Compound; Space group; Case; Method; Remark; Result; observed
SnGeBi4Te8; C2/m; -; vdW-DF-C09; -; hole mass (harmonic mean over directions) 0.080 m_e; -
monoclinic ordered BiSbSe0.5Te2.5; Pm; -; vdW-DF-cx; doubtful: the gap is so narrow that the bands may be inverted; hole mass (harmonic mean over directions) 0.065 m_e; -
rhombohedral boron nitride; -; two-dimensional (2D) nanosheet, N = 4 layers; rev-vdW-DF2; -; hole mass (harmonic mean over directions) 1.061 m_e; -
WMoS2Se2; Cm; sheet, 1 layer; vdW-DF; -; hole mass (harmonic mean over directions) 0.585 m_e; -
monoclinic Sc3Al2InN6 (scandium aluminum indium nitride); Cm; -; DFT-PBEsol; -; "hole mass (harmonic mean over directions) 0.425 m_e; energy of mixing from Sc5InN6 and Al5InN6 in the C2/m structure 58.30 meV/atom"; -
SnGeSeTe; R3m; -; MS2; doubtful; hole mass (harmonic mean over directions) 0.153 m_e; -
monoclinic ordered PbS0.25Se0.5Te0.25; Cm; -; WC; -; hole mass (harmonic mean over directions) 0.190 m_e; -
monoclinic ordered Hg2Sn0.5Ge0.5Se4; C2; -; DFT-PBE; -; "hole mass (harmonic mean over directions) 0.145 m_e; energy of mixing from Hg2SnSe4 and Hg2GeSe4 in the I-4 structure 2.311 meV/atom"; -
molybdenum(VI) oxide-II; -; -; rev-vdW-DF2; doubtful; hole mass (harmonic mean over directions) 1.727 m_e; -
triclinic Se5S4; P1; -; PBE+D3; doubtful; hole mass (harmonic mean over directions) 0.387 m_e; -
Sn2ZrPtS4Se4; -; sheet; DFT-PBEsol; -; "hole mass (harmonic mean over directions) 0.416 m_e; highest zone-centre vibration of the computed cell 305.3 cm⁻¹"; -
rhombohedral BiSbSeTe2; R3m; two-dimensional (2D) nanosheet, 1 monolayer; PBE+D3(BJ); -; hole mass (harmonic mean over directions) 0.284 m_e; -
monoclinic ordered AlAs0.2Sb0.5P0.3; Pm; -; DFT-PBE; -; hole mass (harmonic mean over directions) 0.270 m_e; -
3R-molybdenum disulphide; -; -; rev-vdW-DF2; -; hole mass (harmonic mean over directions) 0.729 m_e; MoS2 (2H, P63/mmc): hole mass 0.8 m_e (in the basal plane, 20 K, ARPES)
cubic Sr3CdF8 (strontium cadmium fluoride); Pm-3m; -; DFT-PBEsol; -; "hole mass (harmonic mean over directions) 3.466 m_e; shear modulus (Hill average) 31.55 GPa; Young's modulus (Hill average) 83.77 GPa; highest zone-centre vibration of the computed cell 362.2 cm⁻¹; energy of mixing from CdF2 and SrF2 in the Fm-3m structure 17.01 meV/atom; Poisson's ratio (Hill average) 0.328"; -
cubic ordered Rb0.75Na0.25MgF3; Im-3m; -; DFT-PBE; doubtful; hole mass (harmonic mean over directions) 2.646 m_e; -